formula  symmetry  case  method  computed bandgap [eV]  experiment
Ag$_{16}$CdIn$_{14}$TeSe$_{16}$S$_{16}$  C2  no spin  HSEsol  1.29  -
Zr8C3N4  C2/m  -  HSE  0.00  -
Ba$_{8}$Zn$_{15}$SnO$_{24}$  Fmm2  -  r²SCANh  1.71  -
Ga$_{4}$SiO$_{8}$  C2/m  -  an optimally tuned hybrid with spin-orbit coupling  5.79  -
In$_{2}$TeS$_{2}$  R3m  -  r²SCAN+rVV10  1.12  -
Zn8ScTi7F48  R-3  -  r²SCAN0  0.83  -
CaGd$_{2}$Te$_{4}$  C2/m  -  HSE  1.55  -
MgZn$_{3}$O$_{4}$  Cm  -  an optimally tuned hybrid with spin-orbit coupling  4.19  Mg0.25Zn0.75O (alloy, wurtzite, P63mc): band gap = 3.8 eV (film, 300 K, optical absorption)